Calculations on Sc₃Hf₂NbIr₆ (space group #65) with MACE-MPA-0 (machine-learned potential) yield a volume per atom of 17 Å^3/atom.
Calculations on CaO2 (space group I4/mmm) with GGA-PBEsol yield a volume per atom of 12 Å^3/atom.
With rev-vdW-DF2, we obtain for IF₃ (space group #2) (remark: doubtful: it relaxed to a cell whose proportions differ from the given one's by over 8%) a volume per atom of 17 Å^3/atom.
With GGA-PBEsol, we obtain for Cu2In2S3Te (space group C2) a volume per atom of 23 Å^3/atom.
Calculations on Sn₉Ge₃Si₈ (space group #5) (ε_[001] = +1%, uniaxial) with r²SCAN yield a volume per atom of 27 Å^3/atom.
Calculations on In4Bi2SeS (space group I-4m2) with r2SCAN+D3(BJ) yield a volume per atom of 27 Å^3/atom.
Calculations on C₁₀H₆Br₂AgCl₄N₂ (space group #2) (P = 1 GPa) with HSE06+D3(BJ) (remark: doubtful: the cell isn't fully relaxed) yield a volume per atom of 14 Å^3/atom.
Calculations on CaNiSi₂ (space group #63) with DFT-LDA yield a volume per atom of 16 Å^3/atom.
With r²SCAN, we obtain for MoNi₅ (space group #189) (P = 20 GPa) a volume per atom of 10 Å^3/atom.
With GGA-PBEsol, we obtain for Pd₂Sn (space group #36) a volume per atom of 17 Å^3/atom.
With r²SCAN, we obtain for Sc₄ZrAu (space group #123) a volume per atom of 23 Å^3/atom.
With r²SCAN, we obtain for Sc3Tl (space group Pm-3m) a volume per atom of 23 Å^3/atom.
With r²SCAN, we obtain for Pt₄Cu₃AgAs₈ (space group #164) a volume per atom of 18 Å^3/atom.
Calculations on CoPt (space group R-3m) (at 10 GPa) with SevenNet-0 (machine-learned potential) yield a volume per atom of 13 Å^3/atom. As measured, CoPt (P4/mmm) at ambient pressure has a volume of 13.34 Å³/atom (diffraction).
Calculations on LaSc₃Co₄Ge₂Si₂ (space group #107) with r2SCAN+SOC yield a volume per atom of 17 Å^3/atom.
Calculations on OF₂ (space group #62) (P = 8 GPa) with r2SCAN+D3(BJ) (remark: doubtful) yield a volume per atom of 10 Å^3/atom.
With PET-OMAD-S (machine-learned potential), we obtain for Pb₂MgSnTe₄ (space group #160) a volume per atom of 31 Å^3/atom.
Calculations on WV₂C (space group #63) with MACE-MPA-0 (machine-learned potential) yield a volume per atom of 12 Å^3/atom.
With PET-OMAD-S (machine-learned potential), we obtain for InAlAs₂ (space group #156) (biaxial ε∥ = -1%, (112̄0) plane) a volume per atom of 25 Å^3/atom.
Calculations on Ba₆NiMn (space group #163) with PET-OMat-S (machine-learned potential) (remark: not the ground state) yield a volume per atom of 50 Å^3/atom.
Calculations on AlAsO₄ (space group #1) with GGA-PBEsol yield a volume per atom of 15 Å^3/atom. Measurements on AlAsO4 (P3121) find a volume of 13.63 Å³/atom (293 K, diffraction).
With r²SCAN, we obtain for BaPbTa2O6 (space group P4/mmm) (+1% biaxial strain in the (001) plane) a volume per atom of 14 Å^3/atom.
Calculations on Pb₂CdSnSe₄ (space group #166) with SevenNet-l3i5 (machine-learned potential) yield a volume per atom of 28 Å^3/atom.
Calculations on Pd₈Se₇S (space group #1) (P = 1.5 GPa) with MACE-MPA-0 (machine-learned potential) yield a volume per atom of 20 Å^3/atom.
Calculations on Y₂PbSi (space group #38) with MACE-MPA-0 (machine-learned potential) yield a volume per atom of 26 Å^3/atom.
With PET-OMat-S (machine-learned potential), we obtain for SbAlPAs (space group #109) a volume per atom of 21 Å^3/atom.
Calculations on C₂H₆Mg (space group #14) with HSE06+D3(BJ) yield a volume per atom of 8 Å^3/atom.
Calculations on SrPdAl₃ (space group #107) with AM05 yield a volume per atom of 21 Å^3/atom.
With HSE06+D3(BJ), we obtain for C14H22Cl2Cu2N4O2 (space group P-1) (at 6 GPa) (remark: doubtful: the cell isn't fully relaxed) a volume per atom of 8 Å^3/atom. In experiments on C14H22Cl2Cu2N4O2 (P-1) at ambient pressure, the volume is 9.98 Å³/atom (293 K, diffraction).
Calculations on USb (space group #194) (atoms initially in the NiAs-type arrangement) with GGA-PBEsol yield a volume per atom of 28 Å^3/atom. Measurements on USb (Fm-3m) find a volume of 29.85 Å³/atom (diffraction).
With r²SCAN, we obtain for tetragonal MoGe₂ (biaxial ε∥ = +2.4%, (100) plane) a volume per atom of 16 Å^3/atom. In the lab, unstrained MoGe2 (Pnma) shows a volume of 15.65 Å³/atom (diffraction).
Calculations on CdAlF₅ (space group #71) with GGA-PBEsol yield a volume per atom of 13 Å^3/atom.